Computed values

HSE06 gives La2PdSn3 (space group Cm, no. 8) (remark: doubtful: it includes the strain energy of another functional's geometry) an energy of formation of -0.9 eV/atom.

PBEsol predicts that V2Ni2PtPd (space group Pmm2, no. 25) (-1.5% biaxial strain parallel to (100)) has a volume of 12 Å³/atom.

PBEsol predicts that GaAl3PAs3 (space group Amm2, no. 38) (-1.5% biaxial strain parallel to (001)) (remark: without LO-TO splitting) has a top optical phonon of 412 cm-1.

LDA predicts that barium triselenide (space group P-42_1m, no. 113) has a computed smallest direct gap of 0.946 eV. In experiments on it, the smallest direct gap is 1.7 eV (powder, optical absorption edge).